We ran DFT-HSE06 on the Ta-Ir compound Ta8Ir (I4/mmm) and found that its mean atomic volume is 17.5 Å3/atom.

When ordered Hg0.25Zn0.75S0.75Te0.25 (R3m) (under uniaxial strain of -0.8% in the [1-100] direction) is calculated with DFT-PBEsol (remark: doubtful: the cells may differ in a second way, such as a distortion that only some of them made, so their differences needn't come from the stated change), the wavenumber of the lowest-lying optical phonon at the Brillouin zone centre (negative if imaginary) is 14.25 cm⁻¹.

We ran TM on ordered Mg0.75Zn0.25O (P4/mmm) (under uniaxial strain of -3% in the [100] direction) and found that its theoretical direct band gap is 3.565 eV.

We ran PET-OMAD-S (machine-learned potential) on NbMo2C2 (niobium molybdenum carbide) (R-3m) and found that its bulk elastic modulus is 262 GPa.

We ran DFT-PBEsol on MgGeP2 (I-42d) and found that its formation enthalpy is -0.30 eV atom⁻¹.

When the Cu-Sn-Rh compound Cu9SnRh2 (Immm) is calculated with optB86b-vdW, the DOS within ~0.4 eV of EF is 0.515 states/eV per atom.

When SrGeAs2O8 (C2/m) (at the lattice parameters of BaGeAs2O8) is calculated with r²SCAN+D3(BJ) (remark: without LO-TO splitting), the maximum zone-center phonon frequency (no LO-TO splitting) is 930 cm⁻¹.

We ran HISS on MgB2GeO6 (R-3) and found that its theoretical direct band gap is 7.933 eV.

We ran DFT-HSE06 on the V-Au compound V5Au (Cmmm) (remark: without LO-TO splitting) and found that its maximum zone-center phonon frequency (no LO-TO splitting) is 320 cm⁻¹.

When GaGeP (P3m1) is calculated with BLYP, the mean atomic volume is 23.3 Å3/atom.

When Mg2AsN3 (Cmc21) is calculated with DFT-PBEsol, the directional harmonic mean hole mass ⟨1/mh*⟩⁻¹ is 1.288 mₑ, the G_VRH is 70.47 GPa, the Young's modulus (Voigt–Reuss–Hill average) is 180.1 GPa, the νH is 0.278 and the polycrystalline longitudinal sound velocity is 7.754 km s⁻¹.

We ran PET-OMAD-S (machine-learned potential) on the Hf-Zr-Pt-Sn compound HfZr2Pt3Sn3 (Amm2) (remark: without LO-TO splitting) and found that its maximum zone-center phonon frequency (no LO-TO splitting) is 204 cm⁻¹.

When Cu2CdHfS2Se2 (Fmm2) is calculated with HISS, the theoretical direct band gap is 2.696 eV.

When ordered Zn0.8Cd0.2S (I-4m2) is calculated with DFT-PBEsol, the wavenumber of the lowest-lying optical phonon at the Brillouin zone centre (negative if imaginary) is 51.15 cm⁻¹, the average ε∞ is 6.184, the lattice thermal conductivity (κxx + κyy + κzz)/3 at 300 K is 14.06 W m⁻¹ K⁻¹, the κph(300 K) perpendicular to the c axis is 15.72 W m⁻¹ K⁻¹, the direction-averaged lattice contribution to the thermal conductivity at 300 K with every element isotopically pure is 15.01 W m⁻¹ K⁻¹ and the orientationally averaged refractive index in the long-wavelength limit is 2.487. Experiment gives Zn0.8Cd0.2S (alloy) an electronic permittivity of 5.1 (infrared reflection).

When Ag3TlTiS4 (silver thallium titanium sulfide) (P-43m) is calculated with vdW-DF-cx, the electron effective mass m* is 1.11 mₑ.

We ran PET-OMat-S (machine-learned potential) on NbP2 (C2/m) (+2.4% uniaxial strain along [010]) and found that its mean atomic volume is 16.5 Å3/atom.

When Ga4HgAs4S (R3m) is calculated with DFT-HSE06, the theoretical Eg is 1.06 eV.

We ran DFT-r2SCAN on the Ti-Ir compound TiIr7 (Fm-3m) (+1% biaxial strain parallel to (001)) and found that its DOS within ~0.2 eV of EF is 0.593 states/eV per atom, its energy difference ΔE with respect to the unstrained lattice is 5.346 meV atom⁻¹ and its avg. in-plane stress (+ = tension) is 5.893 GPa.

We ran DFT-PBEsol on CuAu5As2 (copper gold arsenide) (I4/mmm) and found that its electron effective mass m* is 0.08 mₑ.

When the Co-Fe-Ni compound Co4FeNi3 (Im-3m) is calculated with DFT-PBEsol (remark: doubtful: the cell is unstable against strain in DFT), the elastic constant C11 is 178.8 GPa, the elastic constant C12 is 238.3 GPa and the elastic constant C44 is 157.8 GPa.

We ran DFT-HSE06 on CrLi2OCl5 (Cm) and found that its mean atomic volume is 22.8 Å3/atom.

We ran DFT-PBEsol on WHfTiO6 (tungsten hafnium titanium oxide) (P312) and found that its DOS within ~0.2 eV of EF is 0.428 states/eV per atom, its spin polarization P close to the Fermi level is 52.97 % and its maximum site-projected spin moment is 0.594 μ_B.

We ran r²SCAN-L on MgTa2O6 (Imm2) and found that its mean atomic volume is 12.1 Å3/atom. As measured, MgTa2O6 (P42/mnm) has a volume of 11.38 Å³/atom (diffraction).

We ran DFT (LDA) on C49 TiSi2 (Cmcm) (+2% biaxial strain parallel to (100)) and found that its mean atomic volume is 14.0 Å3/atom. Experiment gives unstrained TiSi2 (Fddd) a volume of 14.14 Å³/atom (diffraction).

We ran rVV10 on AgBiW2O8 (silver bismuth tungsten oxide) (P-1) and found that its electron effective mass m* is 1.03 mₑ.

When ordered In0.5Ga0.5Sb0.75As0.25 (P3m1) (+3% biaxial strain parallel to (0001)) is calculated with DFT-HSE06, the DOS within ~0.2 eV of EF is 0.045 states/eV per atom, the energy difference ΔE with respect to the unstrained lattice is 17.29 meV atom⁻¹ and the avg. in-plane stress (+ = tension) is 2.875 GPa.

We ran TASK on GaNaPH (P3m1) and found that its electron effective mass m* is 0.32 mₑ.

When the Ir-Cu-Ga compound IrCuGa4 (P4/mmm) is calculated with DFT-PBEsol, the wavenumber of the lowest-lying optical phonon at the Brillouin zone centre (negative if imaginary) is 81.32 cm⁻¹.

We ran HISS on MgCd3Te4 (Pmm2) and found that its wavenumber of the lowest-lying optical phonon at the Brillouin zone centre (negative if imaginary) is 36.68 cm⁻¹.

We ran DFT-PBEsol on Mn3Si (manganese silicide) (Pm-3m) and found that its formation enthalpy is -0.25 eV atom⁻¹. Experiment gives Mn3Si (Fm-3m) a formation enthalpy of -103 kJ/mol (298 K).

We ran DFT-PBEsol on ordered Mg0.5Cd0.25Zn0.25O (R3m) and found that its Debye temperature from elastic constants is 554.8 K.

When SrMgAgSn2 (I-4m2) (+3% uniaxial strain along [001]) is calculated with HSE03, the mean atomic volume is 27.1 Å3/atom.